Formula & Space group & System & experiment & Theory & Remark & Result \\
\hline
indium(II) selenide & C2/m & - & bulk modulus = 44 GPa (equation-of-state fit) & rev-vdW-DF2 & - & bulk modulus 26 GPa \\
chlorothiodithiazyl chloride & P21 & atomically thin sheet, 2-layer stack & - & r²SCAN+D3(BJ) & - & hole mass (harmonic mean over directions) 1.943 m_e \\
Mg2VI6 & C2/m & - & - & LDA & - & calculated band gap 0.88 eV \\
ScAl5N6(10-10) & P31m & 14.3 Å thick film & - & optB86b-vdW & - & electron affinity 3.02 eV \\
chalcopyrite zinc silicon diarsenide & - & Ni_Zn, 1 out of 8 & - & HSE & doubtful: it includes the strain energy of another functional's geometry & substitution energy 0.96 eV \\
RuCoNi(100) & C2/m & 5.2 Å thick film & - & HISS & - & net magnetic moment 1.62 μB per atom \\
Sr2IrNiGa4 & Pm & - & - & v2-sregTM & - & density of states within about 0.4 eV of the Fermi level 0.489 states/eV per atom \\
Au2Ag8Zn(001) & C2/m & 12.3 Å thick film & - & HSE & doubtful: it includes the strain energy of another functional's geometry & surface energy 0.99 J/m² \\
strontium nitride hydride & R-3m & - & - & MVS & - & calculated band gap 2.33 eV \\
Y2SSeH2(11-20) & P-3m1 & 5.6 Å thick film & - & optB88-vdW & - & calculated band gap 1.71 eV \\
In3Al2Sb5 & I-4m2 & (100) surface, 4.5 Å film & - & GGA-PBEsol & - & surface energy 0.44 J/m² \\
Sr5Al5Sn & P-6m2 & neutral B_i, 44 atoms per supercell, pure elements as reference & - & GGA-PBEsol & - & formation energy 1.84 eV \\
KTlO(010) & C2/m & 5.4 Å thick film & - & HSE & - & mean distance to the nearest neighbour 2.331 Å; distance between the film's outermost nuclei 3.809 Å; shortest distance between two atoms 2.169 Å \\
Pt2CuAl & P4/mmm & Ag_Al, 1 out of 8 & - & r²SCAN+rVV10 & - & density of states within about 0.4 eV of the Fermi level 0.250 states/eV per atom \\
Ir5Pt(100) & Cmmm & 3.8 Å thick film & - & HSEsol & - & density of states within about 0.2 eV of the Fermi level 1.314 states/eV per atom \\
In3AlSb4(11-20) & P3m1 & 9.1 Å thick film & - & HSE & - & calculated band gap 1.59 eV \\
LaPt2B2C & I4/mmm & (100) surface, 5.8 Å film & - & PET-MAD-S 1.6 (machine-learned potential) & - & surface energy 1.81 J/m² \\
Hf2VS6 & R-3 & atomically thin sheet, 1-layer & - & r²SCAN+rVV10 & - & net magnetic moment 0.11 μB per atom \\
CaMgMo2O8 & P422 & - & - & MACE-MPA-0+D3(BJ) (machine-learned potential) & - & volume 11.9 Å³ per atom \\
TaRu2Ge & I4/mmm & - & - & r²SCAN+SOC & - & density of states within about 0.2 eV of the Fermi level 0.355 states/eV per atom; mean Fermi velocity 5.149 10⁵ m/s \\
CsRb4I5 & R-3m & (11-20) surface, 7.8 Å film & - & HSE & - & surface energy 0.16 J/m² \\
CsKCd2Sb2(11-20) & P-3m1 & 7.2 Å thick film & - & HISS & - & electron affinity 2.99 eV \\
Zn3CdHgSeTe4 & Pm & - & - & PET-OMat-S (machine-learned potential) & - & transverse speed of sound in a polycrystal 1.745 km/s; elastic Debye temperature 184.7 K \\
Sc3IrRhCu & C2/m & - & - & SevenNet-0 (machine-learned potential) & - & shear modulus (Hill average) 18.54 GPa; Young's modulus (Hill average) 53.13 GPa; highest zone-centre vibration of the computed cell 197.9 cm⁻¹; energy of mixing from Sc3Ir2Cu and Sc3Rh2Cu in the Cmmm structure -6.550 meV/atom; Poisson's ratio (Hill average) 0.433; longitudinal speed of sound in a polycrystal 4.442 km/s \\
Bi2Sb4Se4Te5 & P1 & neutral V_Te (site 2 of 5), 30 atoms per supercell, pure elements as reference & - & SevenNet-l3i5+D3(BJ) (machine-learned potential) & - & formation energy 1.59 eV \\
Ga7AlP2Sb6 & Cm & - & - & N12 & - & calculated gap between filled and empty levels 0.000 eV \\
MnFe5PtPd & Amm2 & Au_Pd, 1 out of 4 & - & r²SCAN+rVV10 & doubtful: it includes the strain energy of another functional's geometry & substitution energy 0.48 eV \\
Ti2CoNi2Si4 & P3m1 & - & - & HISS & - & density of states within about 0.4 eV of the Fermi level 0.205 states/eV per atom \\
Ba2PtGa & R3m & - & - & r²SCAN+D3(BJ)-ATM & - & formation energy -0.69 eV per atom \\
HfZrMn2Rh2Ge2 & P-4m2 & - & - & RPA@r²SCAN & - & energy of mixing from ZrMnRhGe and HfMnRhGe in the F-43m structure -11.50 meV/atom \\
hexagonal gallium monosulfide & - & Si_S, 1 out of 16 & - & PET-OMat-S+D3(BJ) (machine-learned potential) & - & substitution energy 3.56 eV \\
TiPtCo2 & P21/m & - & - & BLYP & - & net magnetic moment 0.51 μB per atom \\